Calculated properties

| formula | symmetry | system | functional | remark | result | observed |
|---|---|---|---|---|---|---|
| dolomite C₂CaMgO₆ | - | uniaxial strain ε = +0.5% along [0001] | DD-RSH-CAM | - | computed minimum direct band gap 10.68 eV | - |
| LuO₆PSr₂ | Fm3̄m, cubic | starting from the Fm-3m structure | hybrid DFT (HSE06) | - | computed minimum direct band gap 6.669 eV | - |
| In3P2As | Pmn21 | - | hybrid DFT (HSE06) | - | computed minimum direct band gap 0.927 eV | - |
| zirconium germanate | Cmmm, orthorhombic | uniaxial strain ε = -0.75% along [100] | DFT-LDA | - | computed minimum direct band gap 1.295 eV | - |
| ordered Ge₀.₅Si₂.₅C | Pmm2, orthorhombic | uniaxial [100] strain of +3.6%, laterally clamped | hybrid DFT (HSE06) | doubtful | computed minimum direct band gap 0.210 eV | - |
| CdGaSbTe | R3m, rhombohedral | under biaxial strain of +2.25% in the (0001) plane | hybrid DFT (HSE06) | - | computed minimum direct band gap 0.316 eV; ΔE vs. the undeformed cell 8.995 meV atom⁻¹; average in-plane normal stress (+ tensile, − compressive) 2.076 GPa | - |
| C₃Lu₂N₆ | R32, rhombohedral | under biaxial strain of +1.5% in the (101̄0) plane | hybrid DFT (HSE06) | - | computed minimum direct band gap 4.941 eV | - |
| chalcopyrite BCuSe₂ | I4̄2d, tetragonal | under biaxial strain of +1.5% in the (001) plane | TASK | - | computed minimum direct band gap 2.027 eV | - |
| ordered GaAs₀.₈Sb₀.₂ | I4̄m2, tetragonal | - | optB86b-vdW | doubtful: the gap is so narrow that the bands may be crossed or inverted | computed minimum direct band gap 0.065 eV | - |
| Sr4GeTeI2 | P2/m | +3% uniaxial strain along [100], other dimensions held | HISS | - | computed minimum direct band gap 0.818 eV; ΔE vs. the undeformed cell 4.842 meV atom⁻¹; uniaxial tensile stress (negative in compression) 1.296 GPa | - |
| O₄Sn₃Zn | Pmm2, orthorhombic | - | evGW@r2SCAN | - | computed minimum direct band gap 2.732 eV | - |
| PtS₃SeSn | Cm, monoclinic | - | HSE06+D3(BJ) | - | computed minimum direct band gap 1.923 eV; directionally averaged hole effective mass (harmonic mean) 0.391 mₑ; G_H 30.63 GPa; VRH Young's modulus 75.87 GPa; ν_H 0.238 | - |
| AgGeHgNaSSe₃ | P1, triclinic | under biaxial strain of -1% in the (010) plane | hybrid DFT (HSE06) | - | computed minimum direct band gap 1.288 eV; ΔE vs. the undeformed cell 0.665 meV atom⁻¹; average in-plane normal stress (+ tensile, − compressive) -0.381 GPa | - |
| cubic barium zirconate | - | uniaxial strain ε = -2% along [001] | optB88-vdW | - | computed minimum direct band gap 3.372 eV | unstrained BaZrO3 (cubic perovskite, Pm-3m): smallest direct gap = 4.89 eV (UV-visible transmittance) |
| BeO₂Zn | I4̄2d, tetragonal | (100) in-plane biaxial strain of +1.5%, no out-of-plane cell relaxation | hybrid DFT (HSE06) | - | computed minimum direct band gap 4.455 eV | - |
| 3R-molybdenum ditelluride | - | under biaxial strain of -1.5% in the (0001) plane | hybrid DFT (HSE06) | - | computed minimum direct band gap 1.643 eV | unstrained MoTe2 (P63/mmc): smallest direct gap = 1.06 eV (spectroscopic ellipsometry) |
| AgAlSe2 | P-4m2 | - | DSH | - | computed minimum direct band gap 2.349 eV | AgAlSe2 (chalcopyrite, I-42d): band gap = 2.55 eV |
| ordered CaS₀.₅Se₀.₅ | R3̄m, rhombohedral | uniaxial strain ε = +0.75% along [0001] | DFT (r2SCAN) | - | computed minimum direct band gap 3.357 eV | - |
| alpha-quartz silica | P3₂21, trigonal | under an applied pressure of 4 GPa | hybrid DFT (HSE06) | - | computed minimum direct band gap 8.345 eV | SiO2 (P42/mnm) at ambient pressure: optical gap = 8.75 eV (single crystal, 290 K, optical absorption threshold) |
| chalcopyrite MgSiAs2 | I-42d | -1.5% biaxial strain in the (001) plane | hybrid DFT (HSE06) | - | computed minimum direct band gap 1.964 eV; ΔE vs. the undeformed cell 2.611 meV atom⁻¹; average in-plane normal stress (+ tensile, − compressive) -1.210 GPa | unstrained MgSiAs2 (I-42d): band gap = 1.83 eV |
| ScVO4 | P2/c | at 6 GPa | HSEsol | - | computed minimum direct band gap 3.570 eV | ScVO4 (I41/amd) at ambient pressure: optical gap = 3.49 eV (77 K, lowest band of the luminescence excitation spectrum) |
| BaMgOPo | P6₃mc, hexagonal | under biaxial strain of +2% in the (0001) plane | hybrid DFT (HSE06) | - | computed minimum direct band gap 2.600 eV; ΔE vs. the undeformed cell 5.800 meV atom⁻¹; average in-plane normal stress (+ tensile, − compressive) 1.602 GPa | - |
| AgBS2 | I-42d | - | M06-HF | - | computed minimum direct band gap 7.861 eV | - |
| RbPCl3F | P1 | on the lattice of RbAsCl3F | hybrid DFT (HSE06) | - | computed minimum direct band gap 5.141 eV | - |
| AlBNP | Pmc21 | -1.5% biaxial strain in the (100) plane | SCAN+rVV10 | - | computed minimum direct band gap 1.253 eV | - |
| Cu₂GaScSe₄ | I4̄2m, tetragonal | - | hybrid DFT (HSE06) | - | computed minimum direct band gap 1.977 eV; directionally averaged hole effective mass (harmonic mean) 0.761 mₑ | - |
| BiO₆PSr | P312, trigonal | lattice parameters set to BaBiPO₆ values | AM05 | - | computed minimum direct band gap 1.575 eV | - |
| AlIn₅N₆ | P3m1, trigonal | - | M06 | - | computed minimum direct band gap 1.542 eV | - |
| H₂PbRb | C2, monoclinic | - | BEEF-vdW | - | computed minimum direct band gap 1.435 eV | - |
| Cd8SeTe7 | P-42m | - | PBEsol+D3(BJ) | - | computed minimum direct band gap 0.586 eV | - |
| AsHSi | R3m, rhombohedral | - | r2SCANh | - | computed minimum direct band gap 3.600 eV | - |
| half-Heusler NbRuSb | - | under biaxial strain of -2.4% in the (001) plane | HSEsol | - | computed minimum direct band gap 2.123 eV | - |